Simulation summary

We ran PET-OMAD-S (machine-learned potential) on tetragonal Zn$_{4}$GeSi$_{3}$N$_{8}$ (P$\bar{4}$) and found that its B$_{0}$ is 195 GPa.

When orthorhombic Al$_{3}$N$_{2}$P (Imm2) is calculated with DFT-PBE, the B$_{0}$ is 139 GPa.

We ran rVV10 on hexagonal WMoTe$_{4}$ (P$\bar{6}$m2) and found that its B$_{0}$ is 40 GPa.

When cubic Mo (Im$\bar{3}$m) is calculated with DFT (r2SCAN), the B$_{0}$ is 275 GPa. As measured, Mo (Im-3m) has a bulk modulus of 272 GPa.

When InAl2NP2 (P3m1) is calculated with DFT-PBE, the B$_{0}$ is 85 GPa.

We ran MACE-MPA-0+D3(BJ) (machine-learned potential) on orthorhombic Ga$_{4}$Al$_{2}$P$_{3}$Sb$_{3}$ (Pmm2) and found that its B$_{0}$ is 71 GPa.

We ran DFT (r2SCAN) on hexagonal SrGa$_{2}$P$_{2}$ (P6$_{3}$/mmc) and found that its B$_{0}$ is 68 GPa.

We ran PET-OMat-S (machine-learned potential) on tetragonal TiNbRu$_{4}$Al$_{2}$ (P4/mmm) and found that its B$_{0}$ is 213 GPa.

We ran SevenNet-0 (machine-learned potential) on vacancy-ordered double perovskite Rb$_{2}$SnCl$_{6}$ and found that its B$_{0}$ is 7 GPa.

When trigonal InGa$_{3}$S$_{4}$ (P3m1) is calculated with rVV10, the B$_{0}$ is 34 GPa.

When WNbC2 (P4/mmm) is calculated with DFT-PBEsol, the B$_{0}$ is 356 GPa.

We ran MACE-MPA-0 (machine-learned potential) on YGaO3 (P63/mmc) and found that its B$_{0}$ is 160 GPa.

When cuprite Cu$_{2}$O is calculated with r2SCAN+rVV10, the B$_{0}$ is 130 GPa. As measured, it has a bulk modulus of 111.96 GPa (298 K, adiabatic).

When trigonal Cd$_{4}$Zn$_{2}$S$_{3}$Se$_{3}$ (P3m1) is calculated with PET-OMat-S (machine-learned potential), the B$_{0}$ is 51 GPa.

We ran PET-OMat-S (machine-learned potential) on orthorhombic V$_{2}$NbMoO$_{8}$ (Cmmm) (remark: doubtful: it relaxed to a cell whose proportions differ from the given one's by over 8%) and found that its B$_{0}$ is 194 GPa.

We ran PET-OMat-S (machine-learned potential) on rhombohedral LiPt$_{2}$In$_{3}$ (R3m) and found that its B$_{0}$ is 75 GPa.

We ran DFT-PBE on rhombohedral Be$_{3}$CdS$_{2}$Te$_{2}$ (R3m) (on the lattice of Be3ZnS2Te2) and found that its B$_{0}$ is 79 GPa.

When Ga3PBiSb (P3m1) is calculated with PET-OMAD-S (machine-learned potential), the B$_{0}$ is 51 GPa.

We ran DFT (LDA) on cubic PbGe (F$\bar{4}$3m) (on the lattice of SnGe) and found that its B$_{0}$ is 65 GPa.

When hexagonal NaCl (P6$_{3}$/mmc) is calculated with DFT-PBEsol, the B$_{0}$ is 20 GPa. Measurements on NaCl (Fm-3m) find a bulk modulus of 26.6 GPa (4.2 K).

When trigonal MoSiC$_{2}$ (P3m1) (P3m1 order with 38% unlike pairs) is calculated with PET-MAD-S 1.6 (machine-learned potential), the B$_{0}$ is 214 GPa.

We ran PET-MAD-S 1.6 (machine-learned potential) on cubic In$_{4}$SbAs$_{3}$ (P$\bar{4}$3m) and found that its B$_{0}$ is 52 GPa.

When orthorhombic CaYb (Pmmn) is calculated with PET-OMat-S (machine-learned potential) (remark: doubtful: it relaxed to a cell whose proportions differ from the given one's by over 8%), the B$_{0}$ is 26 GPa.

We ran MACE-MPA-0 (machine-learned potential) on orthorhombic Pb$_{2}$SSe (Pmmn) and found that its B$_{0}$ is 47 GPa.